Computed values

[Boltzmann equation in r²SCAN+rVV10] CdBeGe2P4 (I-4): proportion of κ_L due to wave-like phonon tunnelling at 300 K (Boltzmann equation, r2SCAN) = 0.27 %, ratio of maximum to minimum directional lattice thermal conductivity at 300 K from the Boltzmann transport equation with the r2SCAN functional = 1.22, lattice contribution to the thermal conductivity along the least conducting axis at 300 K, calculated by solving the BTE with the r²SCAN functional = 17.73 W m⁻¹ K⁻¹, r2SCAN Boltzmann-equation mean phonon linewidth relative to frequency at 300 K = 0.47 %, Tr(κ_L)/3 at 300 K from DFT (r2SCAN) and the Boltzmann transport equation = 20.36 W m⁻¹ K⁻¹
[Boltzmann equation in r²SCAN] chalcopyrite GaCuTe2: proportion of κ_L due to wave-like phonon tunnelling at 300 K (Boltzmann equation, r2SCAN) = 1.00 %, ratio of maximum to minimum directional lattice thermal conductivity at 300 K from the Boltzmann transport equation with the r2SCAN functional = 1.00, lattice contribution to the thermal conductivity along the least conducting axis at 300 K, calculated by solving the BTE with the r²SCAN functional = 11.82 W m⁻¹ K⁻¹, r2SCAN Boltzmann-equation mean phonon linewidth relative to frequency at 300 K = 1.00 %, lattice thermal conductivity (κ_xx + κ_yy + κ_zz)/3 at 300 K in r2SCAN = 11.8 W m⁻¹ K⁻¹; vs experimental value: thermal conductivity = 8 W/(m K) (polycrystal, 295 K, laser flash with Dulong-Petit heat capacity)
[Boltzmann equation in r²SCAN] ZrSi2O6 (C2/c): proportion of κ_L due to wave-like phonon tunnelling at 300 K (Boltzmann equation, r2SCAN) = 3.72 %, ratio of maximum to minimum directional lattice thermal conductivity at 300 K from the Boltzmann transport equation with the r2SCAN functional = 1.64, lattice contribution to the thermal conductivity along the least conducting axis at 300 K, calculated by solving the BTE with the r²SCAN functional = 7.43 W m⁻¹ K⁻¹, r2SCAN Boltzmann-equation mean phonon linewidth relative to frequency at 300 K = 1.19 %, lattice thermal conductivity (κ_xx + κ_yy + κ_zz)/3 at 300 K in r2SCAN = 9.25 W m⁻¹ K⁻¹
[Boltzmann equation in r²SCAN] InAuZr (F-43m): proportion of κ_L due to wave-like phonon tunnelling at 300 K (Boltzmann equation, r2SCAN) = 0.49 %, ratio of maximum to minimum directional lattice thermal conductivity at 300 K from the Boltzmann transport equation with the r2SCAN functional = 1.00, lattice contribution to the thermal conductivity along the least conducting axis at 300 K, calculated by solving the BTE with the r²SCAN functional = 12.79 W m⁻¹ K⁻¹, r2SCAN Boltzmann-equation mean phonon linewidth relative to frequency at 300 K = 0.53 %, lattice thermal conductivity (κ_xx + κ_yy + κ_zz)/3 at 300 K in r2SCAN = 12.79 W m⁻¹ K⁻¹
[Boltzmann equation in r²SCAN+rVV10] MgK2Te2 (Ibam): proportion of κ_L due to wave-like phonon tunnelling at 300 K (Boltzmann equation, r2SCAN) = 9.03 %, ratio of the largest to the smallest principal lattice thermal conductivity at 300 K in r2SCAN with van der Waals interactions = 2.36, smallest principal value of the lattice thermal conductivity tensor at 300 K from r²SCAN with van der Waals interactions = 0.57 W m⁻¹ K⁻¹, r2SCAN+vdW average phonon linewidth-to-frequency ratio at 300 K = 3.2 %, Tr(κ_L)/3 at 300 K from DFT (r2SCAN) and the Boltzmann transport equation = 0.92 W m⁻¹ K⁻¹
[Boltzmann equation in r²SCAN] K3Ta3O6(BO3)2 (P-62m): proportion of κ_L due to wave-like phonon tunnelling at 300 K (Boltzmann equation, r2SCAN) = 28.00 %, ratio of maximum to minimum directional lattice thermal conductivity at 300 K from the Boltzmann transport equation with the r2SCAN functional = 3.18, lattice contribution to the thermal conductivity along the least conducting axis at 300 K, calculated by solving the BTE with the r²SCAN functional = 1.32 W m⁻¹ K⁻¹, r2SCAN Boltzmann-equation mean phonon linewidth relative to frequency at 300 K = 5.60 %, lattice thermal conductivity (κ_xx + κ_yy + κ_zz)/3 at 300 K in r2SCAN = 2.28 W m⁻¹ K⁻¹
[Boltzmann equation in r²SCAN+rVV10] Mg3Te2Se (Cc): proportion of κ_L due to wave-like phonon tunnelling at 300 K (Boltzmann equation, r2SCAN) = 1.24 %, ratio of maximum to minimum directional lattice thermal conductivity at 300 K from the Boltzmann transport equation with the r2SCAN functional = 1.16, lattice contribution to the thermal conductivity along the least conducting axis at 300 K, calculated by solving the BTE with the r²SCAN functional = 7.84 W m⁻¹ K⁻¹, r2SCAN Boltzmann-equation mean phonon linewidth relative to frequency at 300 K = 0.76 %, r²SCAN+rVV10 κ_l,avg at T = 300 K = 8.58 W m⁻¹ K⁻¹
[Boltzmann equation in r²SCAN] Hg2SiS4 (I-42m): proportion of κ_L due to wave-like phonon tunnelling at 300 K (Boltzmann equation, r2SCAN) = 20.62 %, ratio of maximum to minimum directional lattice thermal conductivity at 300 K from the Boltzmann transport equation with the r2SCAN functional = 1.05, lattice contribution to the thermal conductivity along the least conducting axis at 300 K, calculated by solving the BTE with the r²SCAN functional = 0.52 W m⁻¹ K⁻¹, r2SCAN Boltzmann-equation mean phonon linewidth relative to frequency at 300 K = 6.02 %, lattice thermal conductivity (κ_xx + κ_yy + κ_zz)/3 at 300 K in r2SCAN = 0.538 W m⁻¹ K⁻¹
[Boltzmann equation in r²SCAN+rVV10] MoSeS (P-3m1): proportion of κ_L due to wave-like phonon tunnelling at 300 K (Boltzmann equation, r2SCAN) = 0.07 %, ratio of maximum to minimum directional lattice thermal conductivity at 300 K from the Boltzmann transport equation with the r2SCAN functional = 38.64, lattice contribution to the thermal conductivity along the least conducting axis at 300 K, calculated by solving the BTE with the r²SCAN functional = 1.69 W m⁻¹ K⁻¹, r2SCAN Boltzmann-equation mean phonon linewidth relative to frequency at 300 K = 0.26 %, r²SCAN+rVV10 κ_l,avg at T = 300 K = 44.14 W m⁻¹ K⁻¹
[Boltzmann equation in r²SCAN+D4] α-GeSe (Pnma): proportion of κ_L due to wave-like phonon tunnelling at 300 K (Boltzmann equation, r2SCAN) = 2.00 %, Tr(κ_L)/3 at 300 K from DFT (r2SCAN) and the Boltzmann transport equation = 4.88 W m⁻¹ K⁻¹, r2SCAN+vdW average phonon linewidth-to-frequency ratio at 300 K = 0.9 %, lattice contribution to the thermal conductivity along the least conducting axis at 300 K, calculated by solving the BTE with the r²SCAN functional = 1.46 W m⁻¹ K⁻¹, ratio of the largest to the smallest principal lattice thermal conductivity at 300 K in r2SCAN with van der Waals interactions = 6.44; vs experimental value: thermal conductivity = 2.5 W/(m K) (300 K)
[Boltzmann equation in r²SCAN+rVV10] Hg2SiSe4 (I-42m): proportion of κ_L due to wave-like phonon tunnelling at 300 K (Boltzmann equation, r2SCAN) = 11.65 %, ratio of maximum to minimum directional lattice thermal conductivity at 300 K from the Boltzmann transport equation with the r2SCAN functional = 1.06, lattice contribution to the thermal conductivity along the least conducting axis at 300 K, calculated by solving the BTE with the r²SCAN functional = 0.74 W m⁻¹ K⁻¹, r2SCAN Boltzmann-equation mean phonon linewidth relative to frequency at 300 K = 5.13 %, r²SCAN+rVV10 κ_l,avg at T = 300 K = 0.758 W m⁻¹ K⁻¹
[Boltzmann equation in r²SCAN+rVV10] NbTe4Br (C2/c): proportion of κ_L due to wave-like phonon tunnelling at 300 K (Boltzmann equation, r2SCAN) = 5.53 %, ratio of maximum to minimum directional lattice thermal conductivity at 300 K from the Boltzmann transport equation with the r2SCAN functional = 6.79, lattice contribution to the thermal conductivity along the least conducting axis at 300 K, calculated by solving the BTE with the r²SCAN functional = 0.57 W m⁻¹ K⁻¹, r2SCAN Boltzmann-equation mean phonon linewidth relative to frequency at 300 K = 2.19 %, Tr(κ_L)/3 at 300 K from DFT (r2SCAN) and the Boltzmann transport equation = 1.89 W m⁻¹ K⁻¹
[Boltzmann equation in r²SCAN] perovskite SnSrO3 (Pnma): proportion of κ_L due to wave-like phonon tunnelling at 300 K (Boltzmann equation, r2SCAN) = 9.40 %, ratio of maximum to minimum directional lattice thermal conductivity at 300 K from the Boltzmann transport equation with the r2SCAN functional = 1.04, lattice contribution to the thermal conductivity along the least conducting axis at 300 K, calculated by solving the BTE with the r²SCAN functional = 4.81 W m⁻¹ K⁻¹, r2SCAN Boltzmann-equation mean phonon linewidth relative to frequency at 300 K = 2.64 %, lattice thermal conductivity (κ_xx + κ_yy + κ_zz)/3 at 300 K in r2SCAN = 4.93 W m⁻¹ K⁻¹; vs experimental value: thermal conductivity = 4.5 W/(m K) (polycrystal, 295 K)
[Boltzmann equation in r²SCAN] monoclinic HfO2: proportion of κ_L due to wave-like phonon tunnelling at 300 K (Boltzmann equation, r2SCAN) = 2.87 %, ratio of maximum to minimum directional lattice thermal conductivity at 300 K from the Boltzmann transport equation with the r2SCAN functional = 1.34, lattice contribution to the thermal conductivity along the least conducting axis at 300 K, calculated by solving the BTE with the r²SCAN functional = 10.30 W m⁻¹ K⁻¹, r2SCAN Boltzmann-equation mean phonon linewidth relative to frequency at 300 K = 1.39 %, lattice thermal conductivity (κ_xx + κ_yy + κ_zz)/3 at 300 K in r2SCAN = 12.3 W m⁻¹ K⁻¹; vs experimental value: thermal conductivity = 1.67 W/(m K) (monoclinic, 311 K)
[Boltzmann equation in r²SCAN+rVV10] In2BaSb4 (Pnma): proportion of κ_L due to wave-like phonon tunnelling at 300 K (Boltzmann equation, r2SCAN) = 12.00 %, ratio of maximum to minimum directional lattice thermal conductivity at 300 K from the Boltzmann transport equation with the r2SCAN functional = 2.58, lattice contribution to the thermal conductivity along the least conducting axis at 300 K, calculated by solving the BTE with the r²SCAN functional = 0.62 W m⁻¹ K⁻¹, r2SCAN Boltzmann-equation mean phonon linewidth relative to frequency at 300 K = 1.80 %, Tr(κ_L)/3 at 300 K from DFT (r2SCAN) and the Boltzmann transport equation = 1.03 W m⁻¹ K⁻¹; vs experimental value: thermal conductivity = 1.7 W/(m K) (polycrystal, 298 K, ingot sample, total, approximate)
[Boltzmann equation in r²SCAN] Li2HgSiTe4 (I-42m): proportion of κ_L due to wave-like phonon tunnelling at 300 K (Boltzmann equation, r2SCAN) = 5.15 %, ratio of maximum to minimum directional lattice thermal conductivity at 300 K from the Boltzmann transport equation with the r2SCAN functional = 1.42, lattice contribution to the thermal conductivity along the least conducting axis at 300 K, calculated by solving the BTE with the r²SCAN functional = 1.20 W m⁻¹ K⁻¹, r2SCAN Boltzmann-equation mean phonon linewidth relative to frequency at 300 K = 2.94 %, Tr(κ_L)/3 at 300 K from DFT (r2SCAN) and the Boltzmann transport equation = 1.54 W m⁻¹ K⁻¹
[Boltzmann equation in r²SCAN+rVV10] Y2CaSe2S2 (P2/m): proportion of κ_L due to wave-like phonon tunnelling at 300 K (Boltzmann equation, r2SCAN) = 1.93 %, ratio of maximum to minimum directional lattice thermal conductivity at 300 K from the Boltzmann transport equation with the r2SCAN functional = 2.07, lattice contribution to the thermal conductivity along the least conducting axis at 300 K, calculated by solving the BTE with the r²SCAN functional = 3.93 W m⁻¹ K⁻¹, r2SCAN Boltzmann-equation mean phonon linewidth relative to frequency at 300 K = 0.96 %, r²SCAN+rVV10 κ_l,avg at T = 300 K = 6.28 W m⁻¹ K⁻¹
[Boltzmann equation in r²SCAN] Zn2TeO5 (C2/c): proportion of κ_L due to wave-like phonon tunnelling at 300 K (Boltzmann equation, r2SCAN) = 14.65 %, ratio of maximum to minimum directional lattice thermal conductivity at 300 K from the Boltzmann transport equation with the r2SCAN functional = 1.62, lattice contribution to the thermal conductivity along the least conducting axis at 300 K, calculated by solving the BTE with the r²SCAN functional = 2.55 W m⁻¹ K⁻¹, r2SCAN Boltzmann-equation mean phonon linewidth relative to frequency at 300 K = 3.04 %, lattice thermal conductivity (κ_xx + κ_yy + κ_zz)/3 at 300 K in r2SCAN = 3.3 W m⁻¹ K⁻¹
[Boltzmann equation in r²SCAN+rVV10] Sr4GeP4 (P-43n): proportion of κ_L due to wave-like phonon tunnelling at 300 K (Boltzmann equation, r2SCAN) = 12.86 %, ratio of maximum to minimum directional lattice thermal conductivity at 300 K from the Boltzmann transport equation with the r2SCAN functional = 1.00, lattice contribution to the thermal conductivity along the least conducting axis at 300 K, calculated by solving the BTE with the r²SCAN functional = 3.41 W m⁻¹ K⁻¹, r2SCAN Boltzmann-equation mean phonon linewidth relative to frequency at 300 K = 1.94 %, r²SCAN+rVV10 κ_l,avg at T = 300 K = 3.41 W m⁻¹ K⁻¹
[Boltzmann equation in r²SCAN] Cu2CdGeSeS3 (Cm): proportion of κ_L due to wave-like phonon tunnelling at 300 K (Boltzmann equation, r2SCAN) = 2.53 %, ratio of the largest to the smallest principal lattice thermal conductivity at 300 K calculated with r2SCAN = 1.44, lattice thermal conductivity along the least conductive direction at 300 K (r2SCAN) = 3.35 W m⁻¹ K⁻¹, mean phonon Γ/ω (r2SCAN, 300 K) = 2.9 %, Tr(κ_L)/3 at 300 K from DFT (r2SCAN) and the Boltzmann transport equation = 4.21 W m⁻¹ K⁻¹
[Boltzmann equation in r²SCAN+rVV10] In2Ca5Sb6 (Pbam): proportion of κ_L due to wave-like phonon tunnelling at 300 K (Boltzmann equation, r2SCAN) = 11.80 %, ratio of maximum to minimum directional lattice thermal conductivity at 300 K from the Boltzmann transport equation with the r2SCAN functional = 1.83, lattice contribution to the thermal conductivity along the least conducting axis at 300 K, calculated by solving the BTE with the r²SCAN functional = 1.11 W m⁻¹ K⁻¹, r2SCAN Boltzmann-equation mean phonon linewidth relative to frequency at 300 K = 2.05 %, r²SCAN+rVV10 κ_l,avg at T = 300 K = 1.42 W m⁻¹ K⁻¹; vs experimental value: thermal conductivity = 1.4 W/(m K) (300 K)
[Boltzmann equation in r²SCAN+rVV10] Cd4SiSe6 (Cc): proportion of κ_L due to wave-like phonon tunnelling at 300 K (Boltzmann equation, r2SCAN) = 14.44 %, ratio of maximum to minimum directional lattice thermal conductivity at 300 K from the Boltzmann transport equation with the r2SCAN functional = 1.26, lattice contribution to the thermal conductivity along the least conducting axis at 300 K, calculated by solving the BTE with the r²SCAN functional = 0.85 W m⁻¹ K⁻¹, r2SCAN Boltzmann-equation mean phonon linewidth relative to frequency at 300 K = 2.99 %, Tr(κ_L)/3 at 300 K from DFT (r2SCAN) and the Boltzmann transport equation = 0.97 W m⁻¹ K⁻¹
[Boltzmann equation in r²SCAN] ordoñezite (ZnSb2O6): proportion of κ_L due to wave-like phonon tunnelling at 300 K (Boltzmann equation, r2SCAN) = 1.89 %, ratio of maximum to minimum directional lattice thermal conductivity at 300 K from the Boltzmann transport equation with the r2SCAN functional = 1.06, lattice thermal conductivity along the least conductive direction at 300 K (r2SCAN) = 18.9 W m⁻¹ K⁻¹, r2SCAN Boltzmann-equation mean phonon linewidth relative to frequency at 300 K = 1.05 %, Tr(κ_L)/3 at 300 K from DFT (r2SCAN) and the Boltzmann transport equation = 19.24 W m⁻¹ K⁻¹
[Boltzmann equation in r²SCAN] h-InYO3: proportion of κ_L due to wave-like phonon tunnelling at 300 K (Boltzmann equation, r2SCAN) = 4.37 %, ratio of maximum to minimum directional lattice thermal conductivity at 300 K from the Boltzmann transport equation with the r2SCAN functional = 1.10, lattice contribution to the thermal conductivity along the least conducting axis at 300 K, calculated by solving the BTE with the r²SCAN functional = 12.12 W m⁻¹ K⁻¹, r2SCAN Boltzmann-equation mean phonon linewidth relative to frequency at 300 K = 1.76 %, Tr(κ_L)/3 at 300 K from DFT (r2SCAN) and the Boltzmann transport equation = 12.52 W m⁻¹ K⁻¹
[Boltzmann equation in r²SCAN+rVV10] Mg4Se3S (R3m): proportion of κ_L due to wave-like phonon tunnelling at 300 K (Boltzmann equation, r2SCAN) = 1.03 %, ratio of maximum to minimum directional lattice thermal conductivity at 300 K from the Boltzmann transport equation with the r2SCAN functional = 1.49, lattice contribution to the thermal conductivity along the least conducting axis at 300 K, calculated by solving the BTE with the r²SCAN functional = 12.17 W m⁻¹ K⁻¹, r2SCAN Boltzmann-equation mean phonon linewidth relative to frequency at 300 K = 0.73 %, Tr(κ_L)/3 at 300 K from DFT (r2SCAN) and the Boltzmann transport equation = 16.15 W m⁻¹ K⁻¹
[Boltzmann equation in r²SCAN] PdY2BaO5 (P4/mbm): proportion of κ_L due to wave-like phonon tunnelling at 300 K (Boltzmann equation, r2SCAN) = 16.02 %, ratio of maximum to minimum directional lattice thermal conductivity at 300 K from the Boltzmann transport equation with the r2SCAN functional = 1.35, lattice contribution to the thermal conductivity along the least conducting axis at 300 K, calculated by solving the BTE with the r²SCAN functional = 2.87 W m⁻¹ K⁻¹, mean phonon Γ/ω (r2SCAN, 300 K) = 3.2 %, Tr(κ_L)/3 at 300 K from DFT (r2SCAN) and the Boltzmann transport equation = 3.21 W m⁻¹ K⁻¹
[Boltzmann equation in r²SCAN] LiSi2N3 (Cmc21): proportion of κ_L due to wave-like phonon tunnelling at 300 K (Boltzmann equation, r2SCAN) = 0.56 %, ratio of maximum to minimum directional lattice thermal conductivity at 300 K from the Boltzmann transport equation with the r2SCAN functional = 1.39, lattice contribution to the thermal conductivity along the least conducting axis at 300 K, calculated by solving the BTE with the r²SCAN functional = 50.70 W m⁻¹ K⁻¹, r2SCAN Boltzmann-equation mean phonon linewidth relative to frequency at 300 K = 0.39 %, lattice thermal conductivity (κ_xx + κ_yy + κ_zz)/3 at 300 K in r2SCAN = 62.73 W m⁻¹ K⁻¹
[Boltzmann equation in r²SCAN] IrLiK3O4 (C2/c): proportion of κ_L due to wave-like phonon tunnelling at 300 K (Boltzmann equation, r2SCAN) = 20.23 %, r2SCAN Boltzmann-equation mean phonon linewidth relative to frequency at 300 K = 4.39 %
[Boltzmann equation in r²SCAN] Zn2OS (I-42d): proportion of κ_L due to wave-like phonon tunnelling at 300 K (Boltzmann equation, r2SCAN) = 0.97 %, ratio of maximum to minimum directional lattice thermal conductivity at 300 K from the Boltzmann transport equation with the r2SCAN functional = 1.07, lattice thermal conductivity along the least conductive direction at 300 K (r2SCAN) = 20.6 W m⁻¹ K⁻¹, r2SCAN Boltzmann-equation mean phonon linewidth relative to frequency at 300 K = 1.40 %, Tr(κ_L)/3 at 300 K from DFT (r2SCAN) and the Boltzmann transport equation = 21.08 W m⁻¹ K⁻¹
[Boltzmann equation in r²SCAN] La3N2Se (P-3m1): proportion of κ_L due to wave-like phonon tunnelling at 300 K (Boltzmann equation, r2SCAN) = 3.68 %, r2SCAN Boltzmann-equation mean phonon linewidth relative to frequency at 300 K = 2.40 %
[Boltzmann equation in r²SCAN] SnBeCu2S4 (I-42m): proportion of κ_L due to wave-like phonon tunnelling at 300 K (Boltzmann equation, r2SCAN) = 2.00 %, ratio of maximum to minimum directional lattice thermal conductivity at 300 K from the Boltzmann transport equation with the r2SCAN functional = 1.05, lattice contribution to the thermal conductivity along the least conducting axis at 300 K, calculated by solving the BTE with the r²SCAN functional = 6.88 W m⁻¹ K⁻¹, r2SCAN Boltzmann-equation mean phonon linewidth relative to frequency at 300 K = 2.30 %, lattice thermal conductivity (κ_xx + κ_yy + κ_zz)/3 at 300 K in r2SCAN = 7.1 W m⁻¹ K⁻¹
[Boltzmann equation in r²SCAN] double perovskite TaScBa2O6 (Fm-3m): proportion of κ_L due to wave-like phonon tunnelling at 300 K (Boltzmann equation, r2SCAN) = 4.89 %, ratio of maximum to minimum directional lattice thermal conductivity at 300 K from the Boltzmann transport equation with the r2SCAN functional = 1.00, lattice contribution to the thermal conductivity along the least conducting axis at 300 K, calculated by solving the BTE with the r²SCAN functional = 7.55 W m⁻¹ K⁻¹, r2SCAN Boltzmann-equation mean phonon linewidth relative to frequency at 300 K = 1.78 %, lattice thermal conductivity (κ_xx + κ_yy + κ_zz)/3 at 300 K in r2SCAN = 7.55 W m⁻¹ K⁻¹